At the r2SCAN+D3(BJ) level, Ga<sub>2</sub>SiSe [I-42d, #122] (remark: doubtful: it includes the strain energy of another functional's geometry) shows an energy of formation of -0.3 eV per atom.
At the optB88-vdW level, AgNi<sub>5</sub> [Pmmm, #47] (remark: doubtful: it includes the strain energy of another functional's geometry) shows an energy of formation of 0.1 eV per atom.
At the r2SCAN level, CdAl<sub>2</sub>Te<sub>2</sub>Se<sub>2</sub> [C2, #5] shows an energy of formation of -0.8 eV per atom.
At the optPBE-vdW level, L11 AuCu shows an energy of formation of 0.0 eV per atom. In the lab, AuCu (P4/mmm) shows a formation enthalpy of -18 kJ/mol (320 K).
At the PBEsol level, Ir<sub>2</sub>PdGa [P4/mmm, #123] shows an energy of formation of -0.1 eV per atom.
According to r2SCAN, Rb<sub>2</sub>CsKAg<sub>4</sub>Te<sub>4</sub> [C2/m, #12] has an energy of formation of -0.8 eV per atom.
According to HSE06, In<sub>4</sub>NP<sub>3</sub> [P3m1, #156] (remark: doubtful: it includes the strain energy of another functional's geometry) has an energy of formation of -0.1 eV per atom.
According to r2SCAN, Cd<sub>6</sub>S<sub>5</sub>Se [R3m, #160] has an energy of formation of -0.8 eV per atom.
According to MACE-MPA-0 (machine-learned potential), TaTiCrRu [P4mm, #99] has an energy of formation of -0.4 eV per atom.
At the r2SCAN+D3(BJ) level, Na2Li2Cd2Se3S [C2] shows an energy of formation of -1.1 eV per atom.
At the LAK level, Pb<sub>2</sub>AuI<sub>7</sub> [P-1, #2] (remark: doubtful: it includes the strain energy of another functional's geometry) shows an energy of formation of -0.7 eV per atom.
At the r2SCAN level, PbGe3Si2N8 [R-3m] (remark: doubtful: two programs disagree under PBEsol) shows an energy of formation of 0.0 eV per atom.
According to MACE-MPA-0 (machine-learned potential), TiFeIrZn [F-43m, #216] has an energy of formation of -0.4 eV per atom.
At the PET-MAD-S 1.6 (machine-learned potential) level, SrZn2MgGa [I4mm] shows an energy of formation of -0.3 eV per atom.
According to PBEsol, Zr<sub>6</sub>CB<sub>5</sub> [P4/mmm, #123] has an energy of formation of -0.5 eV per atom.
At the LDA level, Ca<sub>2</sub>AuSb [Fm-3m, #225] shows an energy of formation of -1.0 eV per atom.
According to SevenNet-l3i5 (machine-learned potential), NbV<sub>3</sub>Au<sub>2</sub> [P-1, #2] has an energy of formation of -0.1 eV per atom.
According to PBEsol, Ti<sub>2</sub>PdPtZn<sub>2</sub>In<sub>2</sub> [P-4m2, #115] has an energy of formation of -0.4 eV per atom.
At the HSE06 level, TaPt<sub>2</sub>Se<sub>4</sub>Te<sub>2</sub> [C2/m, #12] (remark: doubtful: it includes the strain energy of another functional's geometry) shows an energy of formation of -0.4 eV per atom.
According to RPA@r2SCAN, NbAl [P2<sub>1</sub>/m, #11] has an energy of formation of -0.3 eV per atom.
At the OFR2 level, CaYRh2 [P4/mmm] shows an energy of formation of -0.6 eV per atom.
According to r2SCAN+D3(BJ)-ATM, VReS3Te [P3m1] has an energy of formation of -0.6 eV per atom.
At the LDA level, SnZnSe<sub>2</sub> [Pmmn, #59] (remark: doubtful: it includes the strain energy of another functional's geometry) shows an energy of formation of -0.4 eV per atom.
According to r2SCAN+SOC, Y<sub>6</sub>Hg<sub>2</sub>AlIn<sub>3</sub> [I4mm, #107] has an energy of formation of -0.6 eV per atom.
According to r2SCAN, AuSnAs [R3m, #160] has an energy of formation of 0.0 eV per atom.
At the PET-MAD-S 1.6 (machine-learned potential) level, Hf<sub>4</sub>CuZnN<sub>2</sub> [P-6m2, #187] shows an energy of formation of -1.0 eV per atom.
At the LDA level, Mg<sub>2</sub>CdSe<sub>3</sub> [Cc, #9] (remark: doubtful: it includes the strain energy of another functional's geometry) shows an energy of formation of -1.0 eV per atom.
At the RPA@r2SCAN level, beta-BeO shows an energy of formation of -3.1 eV per atom. Experiment gives BeO (bromellite, P63mc) a formation enthalpy of -609.4 kJ/mol, or -3.158 eV/atom (298.15 K).
At the LDA level, Sc<sub>3</sub>Cu<sub>2</sub>Zn [P4/mmm, #123] shows an energy of formation of -0.3 eV per atom.
According to PBEsol, CuAgGaBO4 [I-4] has an energy of formation of -1.4 eV per atom.
At the HSE06 level, W<sub>4</sub>Mo<sub>3</sub> [R3m, #160] shows an energy of formation of 0.0 eV per atom.
According to r2SCAN, ScV3Ru4 [P4/mmm] (remark: doubtful: the cells may be in different spin or electronic states, so their differences needn't come from the stated change) has an energy of formation of -0.4 eV per atom.